Simulation summary

| crystal | space group | case | functional | V/N [Å³/atom] | measured |
|---|---|---|---|---|---|
| B3 beryllium selenide | - | - | rSCAN | 17 | - |
| trigonal Sr3Ag2Sn2P4 | P-3m1 | - | PET-OMat-S (machine-learned potential) | 25 | - |
| LaYRu2Co2B4 | C222 | - | SevenNet-l3i5 (machine-learned potential) | 14 | - |
| hexagonal TiLi2 | P6/mmm | - | MACE-MPA-0 (machine-learned potential) | 17 | - |
| orthorhombic MoPt2 | Immm | - | optB88-vdW | 15 | volume 14.77 Å³/atom (diffraction) |
| rhombohedral Zn3Ga2Se6 | R3 | ε_[0001] = +1%, uniaxial | SG4 | 23 | - |
| tetragonal Ta3Ni | P4/mmm | - | LDA | 16 | - |
| cubic SrAg2In | F-43m | - | r2SCAN | 24 | - |
| orthorhombic NbW3 | Immm | P = 6 GPa | r2SCAN+SOC | 16 | - |
| trigonal InGa2N2As | P3m1 | biaxial ε∥ = +3.6%, (10-10) plane | PBEsol | 17 | - |
| AlN | Fm-3m | - | PBEsol | 8 | AlN (P63mc): volume 10.43 Å³/atom (diffraction) |
| tetragonal ordered Mg0.6Zn0.4Se | I-4m2 | - | PBEsol | 25 | - |
| Sr2V2O7 | C2/m | - | vdW-DF2 | 18 | Sr2V2O7 (P41): volume 14.50 Å³/atom (diffraction) |
| rhombohedral B5Bi2As2Sb | R3m | - | r2SCAN | 17 | - |
| ZrIrCuZn | I-4m2 | - | LDA | 15 | - |
| cubic ordered Mg0.25Cd0.75O | P-43m | - | MACE-MPA-0+D3(BJ) (machine-learned potential) | 15 | - |
| trigonal CdF2 (cadmium(II) fluoride) | P3m1 | - | r2SCAN+D3(BJ)-ATM | 13 | CdF2 (Fm-3m): volume 13.03 Å³/atom (diffraction) |
| cubic CaCdAg4 | F-43m | - | r2SCAN-L | 21 | - |
| W2CuRuIr2Rh2 | C222 | - | r2SCAN | 14 | - |
| rhombohedral Zr2TiFe3 | R-3m | - | PBEsol | 15 | - |
| rhombohedral ordered CdS0.2Se0.6Te0.2 | R3m | - | WC | 29 | - |
| rhombohedral ordered Cd0.8Zn0.2S0.8Se0.2 | R3m | - | MACE-MPA-0 (machine-learned potential) | 26 | - |
| orthorhombic TaTi3CN | Imm2 | - | PBEsol | 13 | - |
| rhombohedral ordered BaSe0.5Te0.5 | R3m | - | r2SCAN | 40 | - |
| trigonal GaAl2P2Sb | P3m1 | - | PET-MAD-S 1.6 (machine-learned potential) | 23 | - |
| La2YO3 | P-3m1 | - | PBEsol | 15 | - |
| α-mercuric sulfide | - | biaxial ε∥ = -1.5%, (10-10) plane | r2SCAN+D3(BJ) | 24 | unstrained HgS (P3221): volume 23.55 Å³/atom (diffraction) |
| monoclinic Y6In2GaP3 | C2/m | - | PET-OMat-S (machine-learned potential) | 26 | - |
| rhombohedral PbAs2Te4 | R-3m | - | rVV10 | 31 | - |
| monoclinic K2CdSnS4 | C2 | ε_[010] = +1.6%, uniaxial | r2SCAN | 29 | - |
| monoclinic BaGeS2 | Pm | - | HSE06 | 26 | - |
| orthorhombic BiSbF6 | Amm2 | - | PET-MAD-S 1.6 (machine-learned potential) | 14 | - |